Computed values

DFT-LDA predicts that beta-Ge3N4 (space group P63/m) (started as P63) has an energy relative to the P31c structure of 0.81 meV/atom.
DFT (PBE) gives monoclinic HfO2 (space group P21/c) (+2% biaxial strain in the (001) plane, other dimensions held) a mean electron effective mass of 1.54 electron masses.
DFT (PBEsol) gives Sb2GaP3 (space group Imm2) a shear modulus (Hill average) of 26.53 GPa and a Young's modulus (Hill average) of 60.47 GPa.
DFT (PBEsol) predicts that zinc-blende HgSe (space group F-43m) (under biaxial strain of -2.4% in the (111) plane) has a volume of 28.3 Å³ per atom. In the lab, unstrained HgSe (F-43m) shows a volume of 28.15 Å³/atom (diffraction).
HSE06@PBE gives NaLiTa2O6 (space group R3) (-1% biaxial strain in the (10-10) plane) a theoretical smallest direct gap of 5.210 eV.
r²SCAN+rVV10 gives Ga4TeSe2S (space group P3m1) a lowest optical phonon at the zone centre (negative if imaginary) of 25.16 cm⁻¹.
DFT (PBEsol) predicts that diamond (C) (under biaxial strain of +1% in the (111) plane) (remark: without LO-TO splitting) has a highest zone-center phonon frequency of 1301 cm⁻¹. As measured, unstrained C (diamond, Fd-3m) has a highest zone-centre phonon of 1332 cm⁻¹ (single crystal, T2g, Raman).
DFT (PBE) predicts that In2CoNiBi2 (space group R3m) (uniaxial [0001] strain of +2.25%) has a volume of 22.5 Å³ per atom.
PBE0@PBE predicts that RbAuC2N2 (space group R-3) (constrained to the KAuC2N2 lattice) has a theoretical band gap of 4.59 eV.
LDA+SOC gives YFe2Si2 (space group I4/mmm) a density of states within about 0.2 eV of the Fermi level of 0.871 states/eV per atom.
HSE06@PBE predicts that AlB3N4 (space group Imm2) has a theoretical band gap of 4.17 eV.
rigid-ion Morse (force field) gives LiCo2AlO4 (space group C2/m) a volume of 8.6 Å³ per atom.
MACE-MPA-0 (machine-learned potential) predicts that Al2NP (space group P3m1) (remark: without LO-TO splitting) has a highest zone-center phonon frequency of 642 cm⁻¹.
DFT (PBE) gives beta-Sn3N4 (space group P63/m) a bulk modulus of 107 GPa. In experiments on Sn3N4 (Fd-3m), the bulk modulus is 158 GPa (powder, high-pressure X-ray diffraction in argon).
DFT-LDA gives Mg2TiSn3O10 (space group Cm) (+2.25% biaxial strain in the (001) plane) a mean electron effective mass of 0.44 electron masses.
PBE+D3(BJ) gives ScCl3 (space group R-3) (under biaxial strain of +4.5% in the (0001) plane, other dimensions fixed) (remark: doubtful) a mean electron effective mass of 6.29 electron masses.
PBE+D3(BJ) gives BiNbSe4 (space group P-6m2) (-1.2% biaxial strain in the (0001) plane) a volume of 23.7 Å³ per atom.
DFT (PBE) gives HfZrNb2N4 (space group P2/m) (under biaxial strain of -1.6% in the (001) plane) a density of states within about 0.2 eV of the Fermi level of 0.341 states/eV per atom.
PBE+D3(BJ) gives ZrSnSe4 (space group P2/m) (under biaxial strain of -1.5% in the (100) plane) a volume of 24.8 Å³ per atom.
PET-OMat-S+D3(BJ) (machine-learned potential) gives rutile-type ZrO2 (space group P42/mnm) (+1.2% biaxial strain in the (100) plane) an energy relative to the unstrained cell of 3.054 meV/atom and a mean in-plane stress, positive in tension of 3.210 GPa.
DFT-LDA predicts that HfGeSi (space group Fdd2) (P = 1.5 GPa) has a density of states within about 0.2 eV of the Fermi level of 0.317 states/eV per atom.
DFT (PBEsol) gives SnSi2CGe2 (space group P3m1) a volume of 19.4 Å³ per atom.
MS2 gives alpha-quartz SiO2 (space group P3121) an energy relative to the P3221 structure of 0.00 meV/atom.
DFT (PBE) gives a sheet of PbI2 a formation energy of -0.87 eV per atom.